With GGA-PBE, we obtain for MnV2BC2 (space group Cmcm) (spin-paired calculation) a shear modulus of elasticity of 187 GPa and a Young's modulus of elasticity of 464 GPa. Calculations on Bi2Au3Rb2Cs (space group P63/mmc) with r2SCAN+rVV10 yield a shear modulus of elasticity of 6 GPa and a Young's modulus of elasticity of 17 GPa. With r²SCAN, we obtain for yttrium orthoborate (YBO3) (space group Cm) (spin-paired calculation) a shear modulus of elasticity of 90 GPa and a Young's modulus of elasticity of 228 GPa. With GGA-PBE, we obtain for Ga4Ir4Sm3 (space group Immm) a shear modulus of elasticity of 27 GPa and a Young's modulus of elasticity of 75 GPa. Calculations on CsBr2F (space group P21/m) with r2SCAN+rVV10 yield a shear modulus of elasticity of 4 GPa and a Young's modulus of elasticity of 10.9 GPa. With r2SCAN+U, we obtain for spinel-like lithium cobaltate a shear modulus of elasticity of 114 GPa and a Young's modulus of elasticity of 281 GPa. Measurements on LiCoO2 (R-3m) find a shear modulus of 80 GPa (pulse-echo ultrasound) and a Young's modulus of 198 GPa (pulse-echo ultrasound). With r2SCAN+rVV10, we obtain for orthorhombic Cu2BaSe2 a shear modulus of elasticity of 33 GPa and a Young's modulus of elasticity of 85 GPa. Calculations on FeWCeB6 (space group Imm2) with r²SCAN yield a shear modulus of elasticity of 180 GPa and a Young's modulus of elasticity of 427 GPa. Calculations on Al2CoLu (space group Cmcm) with r²SCAN yield a shear modulus of elasticity of 58 GPa and a Young's modulus of elasticity of 148 GPa. With GGA-PBE, we obtain for LiNbO3-type lead nickelate a shear modulus of elasticity of 50 GPa and a Young's modulus of elasticity of 132 GPa. Calculations on AgMgSc (space group P4/mmm) with r²SCAN yield a shear modulus of elasticity of 31 GPa and a Young's modulus of elasticity of 81 GPa. Calculations on orthorhombic rhenium(IV) oxide with r²SCAN yield a shear modulus of elasticity of 167.9 GPa and a Young's modulus of elasticity of 423 GPa. With r2SCAN+rVV10, we obtain for thallium(I) orthovanadate (Tl3VO4) (space group Imm2) a shear modulus of elasticity of 14 GPa and a Young's modulus of elasticity of 36 GPa. With r²SCAN, we obtain for BiGa2Au2 (space group P-3m1) a shear modulus of elasticity of 10 GPa and a Young's modulus of elasticity of 30 GPa. Calculations on AuLi2Sb (space group F-43m) with r²SCAN yield a shear modulus of elasticity of 25 GPa and a Young's modulus of elasticity of 67 GPa. Calculations on Sr2OsH6 (space group Fm-3m) with r²SCAN yield a shear modulus of elasticity of 34.4 GPa and a Young's modulus of elasticity of 85 GPa. With r2SCAN+rVV10, we obtain for CsNO2 (space group Cm) a shear modulus of elasticity of 3 GPa and a Young's modulus of elasticity of 8 GPa. With r²SCAN, we obtain for Lu2WO5 (space group C2/m) a shear modulus of elasticity of 78 GPa and a Young's modulus of elasticity of 206 GPa. With r²SCAN, we obtain for Y2CaC (space group P-3m1) a shear modulus of elasticity of 25 GPa and a Young's modulus of elasticity of 64 GPa. With r²SCAN, we obtain for GdFeNi5Si4 (space group Amm2) a shear modulus of elasticity of 83 GPa and a Young's modulus of elasticity of 214 GPa. With GGA-PBE, we obtain for MoVN2 (space group P-6m2) a shear modulus of elasticity of 223 GPa and a Young's modulus of elasticity of 549 GPa. With r²SCAN, we obtain for Pd3YS4 (space group Pm-3n) (spin-paired calculation) a shear modulus of elasticity of 28 GPa and a Young's modulus of elasticity of 79 GPa. Calculations on Hf2CN4 (space group P21/c) (spin-paired calculation) with r²SCAN yield a shear modulus of elasticity of 64 GPa and a Young's modulus of elasticity of 154 GPa. Calculations on InCs2IO6 (space group R-3m) with r2SCAN+rVV10 yield a shear modulus of elasticity of 46.3 GPa and a Young's modulus of elasticity of 119 GPa.